DFT results

According to PBEsol, SnPb6Ge7 (C2) has a density of states within about 0.4 eV of the Fermi level of 0.164 states/eV per atom.
At the PBEsol level, TaNbW2O8 (Pm) (+2% uniaxial strain along [001]) shows a density of states within about 0.4 eV of the Fermi level of 0.393 states/eV per atom, an energy relative to the unstrained cell of 2.435 meV/atom and a uniaxial stress, positive in tension of 3.695 GPa.
According to rev-vdW-DF2, Mo2SeTe3 (P21/m) has a density of states within about 0.4 eV of the Fermi level of 0.365 states/eV per atom.
According to LDA, Si6CGe5 (P3m1) (+1.5% biaxial strain in the (0001) plane) has a density of states within about 0.4 eV of the Fermi level of 0.076 states/eV per atom.
At the PBE level, Mg10Al3Sn (Cm) shows a density of states within about 0.4 eV of the Fermi level of 0.348 states/eV per atom.
At the PBEsol level, Nb5C6 (P63/mcm) shows a density of states within about 0.4 eV of the Fermi level of 0.344 states/eV per atom.
According to PBE, Sr2RuSnO6 (P4/mcc) has a density of states within about 0.4 eV of the Fermi level of 0.328 states/eV per atom, a spin polarisation near the Fermi level of -58.54 %, a largest spin moment on one atom of 1.425 μB and an energy relative to the I4/m order of -7.601 meV/atom.
At the PBEsol level, In3Au5O4 (C2/m) (remark: doubtful: the average over energy may be far from the value at the Fermi level itself, and can even change the other way) shows a density of states within about 0.4 eV of the Fermi level of 0.172 states/eV per atom.
According to r2SCAN, ZrNb2N3 (P-62m) has a density of states within about 0.4 eV of the Fermi level of 0.334 states/eV per atom.
At the PBEsol level, Ca2RuO4 (Cmce) (+2% biaxial strain in the (001) plane) shows a density of states within about 0.4 eV of the Fermi level of 0.409 states/eV per atom, a spin polarisation near the Fermi level of -10.54 % and a largest spin moment on one atom of 0.807 μB. Experimentally, Ca2RuO4 (Pbca) has an ordered moment of 1.3 μB (for Ru, by neutron diffraction, on a powder).
According to r2SCAN, HfNb2VO8 (Cmmm) (+0.8% uniaxial strain along [001]) (remark: doubtful: the average over energy may be far from the value at the Fermi level itself, and can even change the other way) has a density of states within about 0.4 eV of the Fermi level of 0.198 states/eV per atom.
According to r2SCAN, HfWV2S8 (P2/m) has a density of states within about 0.4 eV of the Fermi level of 0.619 states/eV per atom.
At the PBE level, NbMoPt4Si6 (Pm) (-1.5% uniaxial strain along [010], other dimensions held) shows a density of states within about 0.4 eV of the Fermi level of 0.230 states/eV per atom, an energy relative to the unstrained cell of 3.084 meV/atom and a uniaxial stress, positive in tension of -4.426 GPa.
According to PBE, Pt2Hg2O7 (Fd-3m) (+1% uniaxial strain along [001]) (remark: doubtful) has a density of states within about 0.4 eV of the Fermi level of 0.503 states/eV per atom.
At the LDA level, WMoN2 (P3m1) (+2.4% biaxial strain in the (0001) plane) shows a density of states within about 0.4 eV of the Fermi level of 0.744 states/eV per atom.
At the r2SCAN+rVV10 level, Pt4SSe4Te3 (Cm) (+3.6% biaxial strain in the (001) plane) shows a density of states within about 0.4 eV of the Fermi level of 0.242 states/eV per atom.